Computed values

Compound  Space group  Case  Functional  Remark  Result  observed
SnPt$_2$O$_6$  C2/m  -  HSE06+D3  -  lattice parameter along the a axis 12.51 Å; b lattice parameter 3.131 Å; unit cell dimension c 5.670 Å; density ρ 9.074 g cm⁻³; mean distance to the closest neighbouring atom 2.018 Å; cell angle beta (conventional cell) 94.24 °  -
MnZn$_2$N$_3$  Cmc2$_1$  -  PBEsol  not the ground state  lattice parameter along the a axis 9.416 Å; b lattice parameter 5.449 Å; unit cell dimension c 5.153 Å; density ρ 5.722 g cm⁻³; mean distance to the closest neighbouring atom 1.836 Å; shortest interatomic distance 1.739 Å  -
TiBr$_2$  -  2D sheet  PBEsol  -  lattice parameter along the a axis 3.362 Å; b lattice parameter 6.093 Å; thickness between the outermost atoms 3.747 Å  -
Li$_4$BaBi$_2$  R-3m  -  r2SCAN  -  lattice parameter along the a axis 4.872 Å; unit cell dimension c 26.80 Å; density ρ 5.273 g cm⁻³; mean distance to the closest neighbouring atom 2.969 Å; shortest interatomic distance 2.832 Å  -
Cs$_2$Pt$_3$S$_4$  Fmmm  -  HSE06  -  lattice parameter along the a axis 6.463 Å; b lattice parameter 10.95 Å; unit cell dimension c 14.23 Å  a = 6.39, b = 10.86, c = 13.6 Å (diffraction, on the paper's own axes)
PbSe$_2$  Pa-3  -  r2SCAN  -  lattice parameter along the a axis 7.227 Å  -
PbSn$_2$S$_3$  P-3m1  -  PBEsol  -  lattice parameter along the a axis 4.086 Å; unit cell dimension c 10.04 Å  -
CdHgZn2S4  P-42m  Au substituting for Zn, 1 in 8  r2SCAN  -  lattice parameter along the a axis 5.664 Å; unit cell dimension c 5.643 Å; mean dopant–neighbour distance over the 4 closest atoms 2.469 Å; per-atom volume change ΔV/V$_0$ 0.785 %  -
MgNb$_2$Ir$_3$  P4/mmm  -  r2SCAN  -  lattice parameter along the a axis 2.955 Å; unit cell dimension c 10.74 Å  -
Zr2Zn3  P4/mbm  -  r2SCAN  -  lattice parameter along the a axis 6.516 Å; unit cell dimension c 4.186 Å  -
CoIn$_4$  R-3m  substitutional cadmium on the indium site (12-fold site), 1/28 substitution  r2SCAN  -  lattice parameter along the a axis 6.987 Å; unit cell dimension c 8.623 Å; mean dopant–neighbour distance over the 12 closest atoms 3.461 Å; per-atom volume change ΔV/V$_0$ -0.009 %  -
SrO2  Cmcm  Bi substituting for Sr, 1 in 12  PBEsol  -  lattice parameter along the a axis 5.008 Å; b lattice parameter 8.329 Å; unit cell dimension c 4.841 Å; mean dopant–neighbour distance over the 8 closest atoms 2.474 Å; per-atom volume change ΔV/V$_0$ -1.160 %  -
Ga$_4$Al$_3$As$_7$  Imm2  -  PBEsol  -  lattice parameter along the a axis 4.009 Å; b lattice parameter 4.010 Å; unit cell dimension c 39.61 Å  -
ZrSi$_2$C$_3$  Pmm2  -  r2SCAN  -  lattice parameter along the a axis 3.224 Å; b lattice parameter 9.814 Å; unit cell dimension c 4.645 Å  -
Pd$_2$AuSn$_4$  R-3m  -  r2SCAN  -  lattice parameter along the a axis 4.369 Å; unit cell dimension c 27.89 Å  -
Fe$_4$Pt$_3$Ni$_5$  P4/mmm  -  r2SCAN  -  lattice parameter along the a axis 3.660 Å; unit cell dimension c 11.06 Å  -
α-Bi$_2$Se$_3$  -  substitutional scandium on the bismuth site, 12.5% Sc doping  r2SCAN+rVV10  -  lattice parameter along the a axis 4.116 Å; unit cell dimension c 29.14 Å; mean dopant–neighbour distance over the 6 closest atoms 2.760 Å; per-atom volume change ΔV/V$_0$ -1.768 %  -
Cd$_4$Zn$_3$SeTe$_6$  R3m  substitutional phosphorus on the tellurium site (site 3 of 6), 1/18 substitution  r2SCAN  -  lattice parameter along the a axis 4.421 Å; unit cell dimension c 76.57 Å; mean dopant–neighbour distance over the 4 closest atoms 2.444 Å; per-atom volume change ΔV/V$_0$ -1.730 %  -
Zr$_2$Cu$_2$Si$_2$AsP  P4mm  substitutional platinum on the copper site, 1/8 substitution  PBEsol  -  lattice parameter along the a axis 3.607 Å; unit cell dimension c 9.470 Å; mean dopant–neighbour distance over the 8 closest atoms 2.556 Å; per-atom volume change ΔV/V$_0$ 0.889 %  -
Pd$_2$TlSe$_3$  P-3m1  substitutional cadmium on the thallium site, 1/6 substitution  r2SCAN  -  lattice parameter along the a axis 7.443 Å; unit cell dimension c 5.709 Å; mean dopant–neighbour distance over the 6 closest atoms 2.949 Å; per-atom volume change ΔV/V$_0$ -3.680 %  -
Hf5Se6Te4  -  Sb substituting for Te (site 3 of 4) in a sheet, 1 in 8  PBEsol  -  lattice parameter along the a axis 3.748 Å; b lattice parameter 16.47 Å; thickness between the outermost atoms 3.844 Å; mean dopant–neighbour distance over the 3 closest atoms 2.859 Å; relative variation of the area per atom -0.190 %  -
RuRh8  I4/mmm  -  PBEsol  -  lattice parameter along the a axis 8.016 Å; unit cell dimension c 3.774 Å; density ρ 12.66 g cm⁻³; mean distance to the closest neighbouring atom 2.645 Å; average distance d$_{avg}$ from Rh to the 12 nearest atoms 2.673 Å  -
Ba2Au4AgGa3  P-4m2  -  r2SCAN  -  lattice parameter along the a axis 4.711 Å; unit cell dimension c 10.50 Å  -
BiSb$_5$Se$_2$Te$_7$  P3m1  substitutional arsenic on the selenium site (3-fold site), 1/6 substitution  r2SCAN+D3(BJ)  -  lattice parameter along the a axis 4.234 Å; unit cell dimension c 30.26 Å; mean dopant–neighbour distance over the 3 closest atoms 2.763 Å; per-atom volume change ΔV/V$_0$ -1.593 %  -